Q: What does PET-OMAD-S (machine-learned potential) give for tetragonal BaCaLa2Au (P4/mmm, #123) (remark: without LO-TO splitting)?
A: The top zone-centre optical mode is 187 cm⁻¹.

Task: estimate the r2SCAN+D4 result for monoclinic InGaAl4N3P3 (Cm, #8) (under uniaxial strain of +3% in the [100] direction, other dimensions fixed).
Answer: strain energy E_s 9.217 meV/atom and uniaxial stress (tension positive) 6.176 GPa

Q: What does PET-OMat-S (machine-learned potential) give for monoclinic K3AgBr3I (Cm, #8)?
A: The bulk modulus B_0 is 12 GPa.

Q: What does PBEsol give for hexagonal TiNbGe (P-62m, #189) (remark: doubtful)?
A: The ρ_ph(300 K) in the ab plane is 101.9 μΩ·cm, the phonon-limited electrical resistivity ρ_c at 300 K is 164.3 μΩ·cm, the λ_ep is 0.392 and the 300 K electron mean free path is 2.566 nm.

Task: estimate the r²SCAN result for orthorhombic Ta5Ru (Cmmm, #65) (under uniaxial strain of +4.5% in the [100] direction) (remark: without LO-TO splitting).
Answer: top zone-centre optical mode 198 cm⁻¹

Q: What does MS2 give for tetragonal Ni2CuSn (I4/mmm, #139) (remark: doubtful: it includes the strain energy of another functional's geometry)?
A: The E_form is -0.2 eV per atom.

Q: What does PBEsol give for tetragonal Mg4IrCu (I422, #97)?
A: The ρλ figure of merit for basal-plane transport is 39.35 10⁻¹⁶ Ω m², the ρ × λ parallel to the c axis is 35.97 10⁻¹⁶ Ω m², the ν_VRH is 0.271, the polycrystalline longitudinal sound velocity is 4.750 km s⁻¹, the transverse elastic wave velocity in the polycrystal is 2.663 km s⁻¹ and the Debye temperature from elastic wave velocities is 337.5 K.

Q: What does r²SCAN give for orthorhombic Ga3AlNAs3 (Pmm2, #25)?
A: The cell length a is 3.814 Å, the length of lattice vector b is 3.818 Å, the c is 10.67 Å, the density is 5.074 g cm⁻³ and the mean distance to the closest neighbouring atom is 2.299 Å.

Task: estimate the PBEsol result for delafossite AgAlO2 (R-3m, #166).
Answer: volume 11 Å³ per atom
As measured, AgAlO2 (P63/mmc) has a volume of 11.09 Å³/atom (diffraction).

Q: What does HSE06 give for rhombohedral ScAgTe2 (R3m, #160)?
A: The cell length a is 4.253 Å, the c is 22.46 Å, the density is 5.776 g cm⁻³ and the mean distance to the closest neighbouring atom is 2.806 Å.

Task: estimate the r²SCAN result for tetragonal Nb2Fe (I4/mcm, #140).
Answer: cell length a 5.999 Å, c 5.183 Å, density 8.605 g cm⁻³ and mean distance to the closest neighbouring atom 2.590 Å

Q: What does MACE-MPA-0 (machine-learned potential) give for trigonal LaAu2AgGa2 (P-3m1, #164)?
A: The E_form is -0.5 eV per atom.

Q: What does HSE06 give for rhombohedral Ca3SiO5 (R3m)?
A: The calculated energy band gap is 4.8 eV.

Task: estimate the LDA result for orthorhombic Sc6Ir3Ni2Pd (Cmmm, #65).
Answer: calculated energy band gap 0.0 eV

Task: estimate the HSE06 result for Y2LuAlO (P4/mmm) (at 10 GPa).
Answer: lowest optical phonon frequency at Γ (imaginary shown as negative) 134.1 cm⁻¹

Task: estimate the LC-ωPBE+SOC result for tetragonal HfTiN2S (I4mm, #107) (-0.5% isotropic strain within the (001) plane).
Answer: calculated minimum vertical band gap 6.518 eV, strain energy E_s 0.696 meV/atom and mean in-plane normal stress in the tension-positive convention -1.247 GPa

Q: What does r²SCAN give for orthorhombic Na2InGaH4 (Amm2, #38) (under uniaxial strain of +0.8% in the [001] direction)?
A: The cell length a is 4.569 Å, the length of lattice vector b is 4.978 Å, the c is 11.43 Å, the density is 2.998 g cm⁻³, the mean distance to the closest neighbouring atom is 1.897 Å and the shortest center-to-vertex distance in the Na coordination polyhedron is 2.413 Å.

Task: estimate the r2SCAN+rVV10 result for tetragonal MoNi6Al (P4/mmm, #123).
Answer: E_form -0.2 eV per atom

Q: What does r²SCAN give for tetragonal Rb5KO2Te (P4/mmm, #123)?
A: The lowest optical phonon frequency at Γ (imaginary shown as negative) is 36.21 cm⁻¹.

Q: What does LDA give for CdHg2S3 (P3m1)?
A: The volume is 24 Å³ per atom.

Q: What does HSE12 give for GeGa2O4 (Ama2) (+2% biaxial strain in the (010) plane)?
A: The calculated energy band gap is 4.9 eV.

Task: estimate the DD-r2SCANH result for monoclinic Cs2ScAlTe4 (C2, #5) (+1% isotropic strain within the (001) plane).
Answer: calculated energy band gap 3.6 eV

Task: estimate the SevenNet-l3i5 (machine-learned potential) result for Sr4CdCuP2As2 (Pm).
Answer: lowest optical phonon frequency at Γ (imaginary shown as negative) 44.32 cm⁻¹

Q: What does PET-OMAD-S (machine-learned potential) give for BN (F-43m) (+3.6% uniaxial strain along [001])?
A: The volume is 6 Å³ per atom.
Experimentally, unstrained BN (F-43m) has a volume of 5.91 Å³/atom (diffraction).